Calculated properties

DFT (PBE) run on In2AlN3 in P3m1, no. 156, biaxially strained by +1% in the (0001) plane finished: volume = 14.3 Å³/atom
PET-OMat-S+D3(BJ) (machine-learned potential) run on zirconium tetrachloride in P2/c, no. 13, biaxially strained by -0.75% in the (010) plane finished: volume = 27.4 Å³/atom [measured: unstrained ZrCl4 (P2/c): volume = 27.82 Å³/atom (diffraction)]